Calculated properties

Q: What does SG4 give for Br4Cl2CsLiSn (C2, monoclinic) (-1% (001) biaxial strain)?
A: The mean atomic volume is 35.4 A^3/atom.

Task: estimate the r²SCAN result for Fe2MoNSc (P4/mmm, tetragonal) (remark: not the ground state).
Answer: magnetization M 0.85 μB per atom

Q: What does HSE06 give for ordered AlSb0.5As0.5 (P4/mmm, tetragonal) (+1.2% strain applied along the [110] axis)?
A: The mean atomic volume is 21.0 A^3/atom.

Q: What does rSCAN give for half-Heusler HfNiPb?
A: The me* is 0.52 m_e.

Task: estimate the PET-MAD-S 1.6 (machine-learned potential) result for AgCu2InSe4 (I-42m).
Answer: c44 16.08 GPa and Poisson's ratio from the Hill-averaged bulk and shear moduli 0.413

Task: estimate the HISS result for C2GaInMn6 (Fm-3m, cubic) (-2% strain applied along the [001] axis).
Answer: average DOS within approximately ±0.2 eV of the Fermi level 0.118 states/eV per atom, spin polarisation in the vicinity of the Fermi level 77.35 %, maximum local spin moment 3.995 μB, total energy per atom referenced to zero strain 3.843 meV per atom and stress along the uniaxial loading direction (positive for tension) -4.200 GPa

Q: What does PBEsol give for AuC2Hf4P (P-6m2, hexagonal) (remark: without LO-TO splitting)?
A: The top zone-centre optical mode is 540 cm^-1.

Task: estimate the PET-OMAD-S (machine-learned potential) result for Ga5NP3As (Imm2).
Answer: ΔHf -0.30 eV atom⁻¹

Q: What does optPBE-vdW give for Ge2NbTi2Zr (P4mm, tetragonal)?
A: The average DOS within approximately ±0.2 eV of the Fermi level is 0.815 states/eV per atom.

Experimentally, GaAs (F-43m) has a band gap of 1.35 eV (direct).
Q: What does B1WC give for ZB gallium monoarsenide?
A: The theoretical band gap Eg is 1.37 eV.

Experiment gives K2PdF6 (P-3m1) a volume of 14.68 Å³/atom (diffraction).
Task: estimate the SevenNet-l3i5 (machine-learned potential) result for K2PdF6 (potassium hexafluoropalladate(IV)) (P-3m1, trigonal).
Answer: mean atomic volume 15.7 A^3/atom

Task: estimate the PET-MAD-S 1.6 (machine-learned potential) result for C2Hf2Zr (Immm, orthorhombic).
Answer: G_VRH 118.1 GPa, Young's modulus E in the Hill approximation 277.7 GPa, Poisson's ratio from the Hill-averaged bulk and shear moduli 0.176, aggregate compressional wave velocity VP 5.391 km/s, transverse sound velocity vt of the polycrystalline aggregate 3.381 km/s and ΘD (elastic) 447.7 K